Simulation summary

Calculations on In5AlP6 [Pm] with PBE yield a unit cell dimension a of 7.203 angstrom, a length of lattice vector b of 4.157 angstrom and a c-axis length of 10.18 angstrom. With PBEsol, we obtain for a monoclinic HfZrO$_4$(100) slab [P2$_1$] (10.1 Å thick layer) a VBM depth below vacuum of 7.1 eV. With PET-OMat-S (machine-learned potential), we obtain for hexagonal CrSn$_2$ [P6$_2$22] a V/N of 20 A^3/atom. As measured, CrSn2 (Fddd) has a volume of 19.60 Å³/atom (diffraction). Calculations on Ga$_\text{In}^{0}$ (site 2 of 3) in trigonal InGaSb$_2$ [P3m1] (36-site supercell, all Δμ = 0 relative to the elemental phases) with MACE-MPA-0 (machine-learned potential) yield a formation energy of -0.1 eV. Calculations on the (001) surface of PtS2 [Pa-3] (8.7 Å film) with PBE (remark: doubtful: the cells may differ in a second way, such as a distortion that only some of them made, so their differences needn't come from the stated change) yield a calculated lowest direct band-gap energy E$_{dir}$ of 0.932 eV. With PBEsol, we obtain for an isolated sheet of monoclinic AgBP$_2$S$_6$ [C2] (3-layer stack) a calculated bandgap of 1.1 eV. With PBE, we obtain for a zinc-blende AlSb(110) slab (8.7 Å thick layer) a conduction band minimum below the vacuum level of 4.2 eV. In experiments on it, the electron affinity is 3.6 eV (single crystal, (110) face, 300 K). Calculations on monoclinic MgCdZn$_2$O$_4$ [Pm] with PBE yield an average nearest-neighbor distance around Cd (CN = 4) of 2.201 angstrom and an average nearest-neighbor distance around Mg (CN = 4) of 2.019 angstrom. With PBE, we obtain for Zn4Sn3GeO12 [Cm] an electron effective mass of 0.29 m0. With PBEsol, we obtain for a L10 AuCu(110) slab (8.0 Å thick layer) an average DOS within approximately ±0.2 eV of the Fermi level of 0.281 states/eV per atom. With PBEsol, we obtain for hexagonal LaIr$_3$Ge$_2$ [P6/mmm] an average DOS within approximately ±0.4 eV of the Fermi level of 0.337 states/eV per atom. With RPBE, we obtain for the (110) surface of W [Im-3m] (17.9 Å film) an average DOS within approximately ±0.2 eV of the Fermi level of 0.591 states/eV per atom. With PBE, we obtain for Nb$_\text{Al}$ in B2 AlRu (12.5% Nb-doped) (remark: doubtful) an average DOS within approximately ±0.4 eV of the Fermi level of 0.639 states/eV per atom. Calculations on an isolated sheet of monoclinic In$_5$GaTe$_3$Se$_3$ [Cm] (thickness 1 layer) with PBE0@PBE yield a calculated bandgap of 2.8 eV. With r2SCAN, we obtain for a tetragonal Cu$_2$TlSe$_2$(101) slab [I4/mmm] (3.7 Å thick layer) (remark: doubtful: it includes the strain energy of another functional's geometry) a γ$_{surf}$ of 0.3 J/m2. Calculations on an isolated sheet of MoSe$_2$ with HSE03 yield a VBM depth below vacuum of 5.6 eV. With r2SCAN, we obtain for a monoclinic YAl$_4$N$_5$(100) slab [C2/m] (17.4 Å thick layer) a γ$_{surf}$ of 2.8 J/m2. Calculations on the (010) surface of PbSnS2 [Amm2] (6.1 Å film) with r2SCAN (remark: doubtful) yield a calculated lowest direct band-gap energy E$_{dir}$ of 1.431 eV. Calculations on the (001) surface of RuCo5 [P2/m] (6.2 Å film) with PBE yield a spin polarisation near the Fermi level of -55.81 % and a maximum site-projected spin moment of 1.943 μB. Calculations on the (100) surface of In4GaAs5 [Imm2] (8.6 Å film) with HSE06+D3(BJ)-ATM yield a calculated lowest direct band-gap energy E$_{dir}$ of 1.424 eV. Experiment gives In0.8Ga0.2As (alloy, zinc blende, F-43m) a band gap of 0.51 eV (film, 300 K, photoluminescence). With PBEsol, we obtain for rhombohedral CuZnSTe [R3m] an average DOS within approximately ±0.2 eV of the Fermi level of 0.386 states/eV per atom and a Fermi velocity averaged over the Fermi surface of 4.853 10⁵ m/s. Calculations on a loellingite FeAs$_2$(100) slab (15.8 Å thick layer) with PBEsol (remark: doubtful) yield a γ$_{surf}$ of 2.4 J/m2. Calculations on a trigonal GaInAsSb(11$\bar{2}$0) slab [P3m1] (8.7 Å thick layer) with revPBE yield a calculated bandgap of 1.0 eV. With MACE-MPA-0 (machine-learned potential), we obtain for In substituting for Si in CdZnSiO4 [I212121] (1 in 4) a substitution energy of 5.8 eV.